First-principles data

Mn4ZrHf (space group F-43m), collinear uudd ordering
functional: LDA
magnetization M: 0.00 μ_B/atom

wurtzite lithium bromide (space group P6_3mc), under an applied pressure of 3 GPa
functional: GW (G0W0 from PBE)
theoretical smallest direct gap: 7.612 eV
experiment: LiBr (NaCl structure, Fm-3m) at ambient pressure: band gap 7.6 eV

Sn2S3Te (space group P3m1)
functional: LDA
theoretical energy band gap: 0.00 eV

MgCd2WN4 (space group I-42m), on the lattice of MgZn2WN4
functional: HSE06
theoretical energy band gap: 3.14 eV

Ni4CoPd (space group Pmmm)
functional: PBEsol+SOC
magnetization M: 0.77 μ_B/atom

Cr4Ba2As4N (space group Pmmm), spin-unpolarized
functional: SCAN+rVV10
density of states within about 0.4 eV of the Fermi energy: 0.815 states/eV per atom

nickel(II) oxide (NiO) (space group R-3m), +0.75% strain applied along the [1-100] axis
functional: PBEsol+SOC
magnetization M: 0.00 μ_B/atom

InCaF6 (space group Fm-3m), (001) in-plane biaxial strain of +3%
functional: PBEsol
strain energy: 13.12 meV/atom
mean in-plane stress (negative in compression): 3.233 GPa

Cu3Co2Zr3 (space group P-62m), -2.25% strain applied along the [0001] axis
functional: PET-MAD-S 1.6 (machine-learned potential)
average volume per atom: 15.4 Å^3/atom

C2N4O4Te3 (space group C2/c)
functional: HSE06+D3
shortest O–X distance (X in the first shell): 1.226 Å
d_max from O to its first coordination shell: 1.242 Å

SiSn (space group P-4m2)
functional: AM05
density of states within about 0.2 eV of the Fermi energy: 0.070 states/eV per atom

Sn2TiSe6, sheet, +1% equibiaxial in-plane strain
functional: r2SCAN
electron affinity: 5.77 eV

In3Cd2ZnMn (space group C2/m)
functional: MACE-MPA-0 (machine-learned potential)
formation energy from the elements: 0.14 eV/atom

Ir2W (space group C2/m), at the lattice parameters of WCo2
functional: vdW-DF-C09
density of states within about 0.2 eV of the Fermi energy: 0.610 states/eV per atom

indium monosulfide (InS) (space group Pnnm), +0.5% strain applied along the [001] axis
functional: r2SCAN
average volume per atom: 24.9 Å^3/atom
experiment: unstrained InS (Pnnm): volume 23.29 Å³/atom (diffraction)

B2 plutonium monosulfide
functional: HSE06
magnetization M: 3.00 μ_B/atom